hybrid DFT (HSE06) run on Dy2NaO4Rb in R-3m (remark: 4f levels left out) finished: theoretical least direct gap = 5.50 eV, theoretical band gap with spin-orbit coupling = 5.32 eV
DFT (r2SCAN) run on FeIr2Mg in Fm-3m finished: volume = 13.9 Å³ per atom
DFT (r2SCAN) run on La32O31Se8S16F in Pmm2 finished: magnetic moment = 0.00 μB per atom
DFT (r2SCAN) run on CuSe2Ti in P21/m finished: largest atomic moment = 0.84 μB, magnetisation = 0.15 T, size of the spin polarisation at Fermi level = 100 %, lead of parallel spins over the best other order = 5 meV per magnetic atom
r2SCAN+rVV10 run on LuAcS3 in Cmcm finished: bulk modulus = 79 GPa
hybrid DFT (HSE06) run on Ag2Cd2P3S9 in R32 finished: theoretical band gap = 2.85 eV
rev-vdW-DF2 run on tetradymite-type Bi2SeTe2 finished: magnetic moment = 0.00 μB per atom
DFT (r2SCAN) run on orthorhombic CaMoO3 finished: volume = 11.8 Å³ per atom; vs experimental value: volume 11.84 Å³/atom (diffraction)